Simulation summary

Task: estimate the PBE+U+D3(BJ) result for monoclinic HgZn2Mg3O6 (1 0 0) (C2, monoclinic) (14.7 Å thick layer).
Answer: CBM depth below vacuum 4.7 eV

Task: estimate the LDA result for cubic In2FeO4 (Fd-3m, cubic).
Answer: net spin moment 0.6 μB/atom

Q: What does HSE06@PBE give for CuPt-ordered Al0.5Ga0.5As (11-20) (6.1 Å thick layer)?
A: The E_vac − E_VBM is 5.6 eV.

Measurements on SiC (F-43m) find a volume of 10.35 Å³/atom (diffraction).
Q: What does PBE give for 3C-SiC?
A: The atomic volume is 10 A^3/atom.

Task: estimate the PBE result for tetragonal PbS2 (1 0 0) (I4/mcm, tetragonal) (9.1 Å thick layer).
Answer: E_vac − E_VBM 4.5 eV

Q: What does PBEsol give for trigonal PdTeSe (11-20) (P3m1, trigonal) (7.8 Å thick layer)?
A: The surface energy σ is 0.8 J m⁻².

Task: estimate the HSEsol result for antifluorite Mg2Ge (3 1 1) (13.4 Å thick layer).
Answer: WF 4.0 eV

Task: estimate the LDA result for a nitrogen dopant on an oxygen site (NO) (site 2 of 3) in monoclinic ordered Ge0.25Si0.75O2 (C2/m, monoclinic) (4.17% N doping).
Answer: total spin moment ms of the cell 1 μB and largest local magnetic moment (spin contribution) 0.846 μB

Q: What does SCAN give for trigonal HgCd2S2Te (11-20) (P3m1, trigonal) (8.6 Å thick layer)?
A: The E_vac − E_VBM is 5.8 eV.

Q: What does r²SCAN give for a neutral selenium vacancy defect (VSe) in trigonal ordered MoS1.75Se0.25 (P3m1, trigonal) (48 atoms per supercell, pure elements as reference) (remark: doubtful: it includes the strain energy of another functional's geometry)?
A: The E_form is 2.3 eV.

Task: estimate the SevenNet-l3i5+D3(BJ) (machine-learned potential) result for MgZnF4 (I41md).
Answer: atomic volume 12 A^3/atom

Task: estimate the r²SCAN result for a nitrogen dopant on a carbon site (NC) in trigonal Si3C (P3m1, trigonal) (site fraction 1/9) (remark: doubtful: it includes the strain energy of another functional's geometry).
Answer: substitution energy 0.2 eV

Task: estimate the r²SCAN result for FeB-type TiSi (1 0 0) (16.3 Å thick layer).
Answer: electronic density of states near the Fermi level (within about 0.2 eV) 0.467 states/eV per atom

Task: estimate the PBE result for a tungsten dopant on a niobium site (WNb) in rhombohedral NbTi3N4 (R-3m, rhombohedral) (site fraction 1/4).
Answer: electronic density of states near the Fermi level (within about 0.4 eV) 0.404 states/eV per atom

Task: estimate the PBE+D3 result for tetragonal CaLi4N2 (I41/amd, tetragonal) (remark: doubtful: it includes the strain energy of another functional's geometry).
Answer: heat of formation -0.6 eV atom⁻¹

Q: What does PBE give for a gallium dopant on a zinc site (GaZn) in orthorhombic Zn2MgO3 (Imm2, orthorhombic) (site fraction 1/10)?
A: The a-axis lattice constant is 3.289 Å, the b-axis lattice constant is 9.829 Å, the c is 4.606 Å, the average bond length at the dopant site (4 nearest neighbors) is 1.910 Å and the ΔV_atom/V_atom is 0.810 %.

Task: estimate the optB88-vdW result for a 2D slab of rhombohedral ZrHf2S6 (R-3, rhombohedral) (2-layer).
Answer: CBM depth below vacuum 5.5 eV

Q: What does r²SCAN+rVV10 give for the (100) surface of PdNiInSb (Pmn21) (5.5 Å film)?
A: The computed band-gap energy is 0.0 eV.

Q: What does PBE+rVV10L give for a neutral selenium-on-tellurium antisite (SeTe) (next to 3 Mo) in trigonal MoTiSe2Te2 (P3m1, trigonal) (24 atoms per supercell, pure elements as reference) (remark: doubtful: it includes the strain energy of another functional's geometry)?
A: The E_form is -0.5 eV.

Q: What does r²SCAN give for hexagonal FeSe (P63/mmc, hexagonal)?
A: The net spin moment is 1.3 μB/atom.

Q: What does PBEsol give for a neutral tin vacancy defect (VSn) in rhombohedral ordered Sn0.125Si0.875 (R3, rhombohedral) (32-atom supercell) (remark: doubtful)?
A: The total spin moment ms of the cell is 0.498 μB and the largest local magnetic moment (spin contribution) is 0.028 μB.

Q: What does LDA give for cubic FeCo3 (1 1 1) (Pm-3m, cubic) (4.0 Å thick layer)?
A: The electronic density of states near the Fermi level (within about 0.2 eV) is 1.028 states/eV per atom, the spin polarization near the Fermi level is -48.02 % and the largest local magnetic moment (spin contribution) is 2.515 μB.

Task: estimate the rVV10 result for a neutral sulfur vacancy defect (VS) (site 3 of 4) in trigonal MoSTe (P3m1, trigonal) (36-atom supercell).
Answer: total spin moment ms of the cell 1.948 μB and largest local magnetic moment (spin contribution) 0.404 μB

Task: estimate the PBE result for Li2Mg (Cmcm).
Answer: a-axis lattice constant 4.885 Å, b-axis lattice constant 10.22 Å, c 4.919 Å, ρ 1.032 g/cm³, average distance from each atom to its closest neighbor 2.939 Å and smallest interatomic separation 2.933 Å